When a sheet of Ga2SeS is calculated with DFT-PBE (remark: without LO-TO splitting), the top zone-centre optical mode is 332 cm⁻¹.
When Ge3Si [P-4m2] is calculated with DFT-PBEsol, the lowest optical phonon frequency at Γ (imaginary shown as negative) is 80.90 cm⁻¹.
We ran AM05 on AlGa4P3As2 [R3m] and found that its electron band mass is 0.12 m₀.
We ran DFT-r2SCAN on BaSrZrRuO6 [Pmmm, #47] (remark: doubtful: it includes the strain energy of another functional's geometry) and found that its E_f is -2.83 eV per atom.
We ran DFT-r2SCAN on InGa2AlO6 [R3] (remark: doubtful) and found that its orientationally averaged effective hole mass (harmonic average) is 1.751 m₀.
When TaNbAl6 [P4/mmm] (+1% biaxial strain in the (001) plane) is calculated with TPSS, the calculated band-gap energy is 0.00 eV.
When Ca3Zr3Sn2C2 [P-4m2, #115] is calculated with SevenNet-0 (machine-learned potential), the V/N is 21.0 Å^3/atom.
When cubic PbHfO3 [Pm-3m] (at 3 GPa) is calculated with GLLB-SC, the electron band mass is 0.33 m₀.
When MgZn3O4 [Pmm2] (+0.8% uniaxial strain along [100]) is calculated with DFT-r2SCAN (remark: doubtful), the orientationally averaged effective hole mass (harmonic average) is 0.718 m₀.
When TaPt3 [Pmmn, #59] (-3% (001) biaxial strain) is calculated with PET-OMat-S (machine-learned potential), the E_strained − E_unstrained is 40.20 meV/atom and the average in-plane normal stress (+ tensile, − compressive) is -14.16 GPa.
When Ga5AlN6 [R3] is calculated with TPSS, the V/N is 11.4 Å^3/atom.
We ran MACE-MPA-0 (machine-learned potential) on HfZr3S8 [P-4m2] and found that its E_f is -1.31 eV per atom.
We ran DFT-r2SCAN on AuAlTe2 [R-3m, #166] and found that its density of states within about 0.2 eV of the Fermi energy is 0.390 states/eV per atom and its average vF is 7.273 10⁵ m/s.
We ran DFT-PBEsol on LiCaN [Pnma] (+2% biaxial strain in the (001) plane, other dimensions held) and found that its average nearest-neighbor distance is 2.221 angstrom, its d_min(Li–first shell) is 2.105 angstrom and its longest center-to-vertex distance in the Li coordination polyhedron is 2.181 angstrom.
When 8H-silicon carbide [P6_3mc, #186] (P63mc starting geometry) is calculated with DFT-PBEsol, the GH is 186.7 GPa, the Hill-averaged Young's modulus is 437.2 GPa, the elastic stiffness constant C11 is 492.8 GPa, the elastic stiffness constant C12 is 115.0 GPa and the elastic stiffness constant C13 is 57.84 GPa. As measured, SiC (phase not stated) has a shear modulus of 192 GPa. As measured, SiC (α, P63mc) has a Young's modulus of 440 GPa (particles).
We ran DFT (LDA) on PbCdSe2 [P3m1] (remark: doubtful) and found that its electron band mass is 0.12 m₀.
We ran PBE+D3(BJ) on ordered In0.5Ga0.5S [P6_3mc, #186] and found that its lowest optical phonon frequency at Γ (imaginary shown as negative) is 21.13 cm⁻¹.
We ran DFT-PBEsol on ordered SrHf0.5Ti0.5O3 [P4/mmm, #123] (+1.2% [001] uniaxial strain) and found that its V/N is 12.9 Å^3/atom.
When Ni3Sn2Sb2 [Cm, #8] is calculated with DFT (LDA), the cell length a is 12.04 angstrom, the length of lattice vector b is 3.991 angstrom, the cell length c is 5.206 angstrom, the ρ is 8.977 g/cm³, the average nearest-neighbor distance is 2.545 angstrom and the interaxial angle β in the conventional cell is 103.6 deg.
When hexagonal diamond silicon [P6_3/mmc, #194] (-0.5% (10-10) biaxial strain) is calculated with DFT (LDA) (remark: doubtful: the gap is so narrow that the bands may be inverted), the electron band mass is 0.26 m₀. Experimentally, unstrained Si (phase not stated) has an electron mass of 0.19 m_e (smallest effective mass).
We ran DFT-r2SCAN on W3Ru [P2/m, #10] (+3.6% shear, axes [010] and [100]) and found that its average nearest-neighbor distance is 2.675 angstrom, its d_min(Ru–first shell) is 2.701 angstrom and its longest center-to-vertex distance in the Ru coordination polyhedron is 2.749 angstrom.
When ThAu2Al2 [P4/nmm, #129] (+1.5% (110) biaxial strain) is calculated with DFT-r2SCAN, the lowest optical phonon frequency at Γ (imaginary shown as negative) is 52.72 cm⁻¹.
When CsBiMo2O8 [P-3m1] is calculated with DFT-r2SCAN, the E_f is -2.07 eV per atom.
When tetragonal dimolybdenum nitride (-0.75% [100] uniaxial strain) is calculated with DFT-PBEsol, the density of states within about 0.2 eV of the Fermi energy is 0.668 states/eV per atom, the E_strained − E_unstrained is 1.304 meV/atom and the uniaxial stress σ (positive in tension) is -4.403 GPa.
We ran DFT-PBEsol on PdCoOS [R3m, #160] (+1% (11-20) biaxial strain) (remark: doubtful) and found that its density of states within about 0.2 eV of the Fermi energy is 0.430 states/eV per atom.
We ran DFT-r2SCAN on Ca2TiNbO6 [P4/mmm] and found that its density of states within about 0.2 eV of the Fermi energy is 0.194 states/eV per atom.
We ran HSE06@PBE on yttrium tantalate [P2_1, #4] ((001) biaxial strain, ε∥ = +2.4%, ε⊥ = 0) and found that its calculated direct band gap is 5.193 eV. As measured, unstrained YTaO4 (C2/c) has an optical gap of 5.0 eV (single crystal, absorption edge from Tauc plots of polarized transmittance).
We ran DFT-PBEsol on GeSi7 [R3m] (-0.8% biaxial strain in the (0001) plane) and found that its cell length a is 3.830 angstrom, its cell length c is 37.93 angstrom, its ρ is 2.784 g/cm³, its average nearest-neighbor distance is 2.349 angstrom, its d_min(Si–first shell) is 2.346 angstrom and its longest center-to-vertex distance in the Si coordination polyhedron is 2.396 angstrom.
We ran SevenNet-0 (machine-learned potential) on Ti5SnP6 [C2/m] and found that its lowest optical phonon frequency at Γ (imaginary shown as negative) is 66.23 cm⁻¹.
We ran SCAN on CaZn2 [Imma, #74] and found that its density of states within about 0.4 eV of the Fermi energy is 0.483 states/eV per atom.
When Ba2PbZr3O9 [P4/mmm, #123] (5 GPa) is calculated with PET-MAD-S 1.6 (machine-learned potential), the V/N is 14.3 Å^3/atom.
We ran SevenNet-0 (machine-learned potential) on La2NiZnSb4 [P-4m2] (-2.4% biaxial strain in the (110) plane) and found that its E_strained − E_unstrained is 8.881 meV/atom and its average in-plane normal stress (+ tensile, − compressive) is -2.431 GPa.